Calculated properties

## Cs2Na3(CN2)2(N3) (P1, No. 1)
r2SCAN results
volume per atom: 18 Å^3/atom

## TlMnF4·H2O (C2/c, No. 15)
r2SCAN+U results
volume per atom: 13 Å^3/atom
measured: volume = 12.66 Å³/atom (diffraction)

## ScPd5Be2 (I4/mmm, No. 139)
PBEsol results
volume per atom: 13 Å^3/atom

## LiAlO2 (P3m1, No. 156)
r2SCAN results
volume per atom: 8 Å^3/atom
measured: LiAlO2 (P41212): volume = 10.52 Å³/atom (diffraction)

## Hg2Te3O8 (C2/c, No. 15)
HSE06 results
volume per atom: 19 Å^3/atom

## ordered RbIn0.5Al0.5F3 (Cm, No. 8)
r2SCAN+rVV10 results
volume per atom: 17 Å^3/atom

## beta-KBiP2Se6
r2SCAN+rVV10 results
volume per atom: 27 Å^3/atom
measured: volume = 27.13 Å³/atom (diffraction)

## Na4OI2 (I4/mmm)
r2SCAN+rVV10 results
volume per atom: 24 Å^3/atom
measured: volume = 24.67 Å³/atom (diffraction)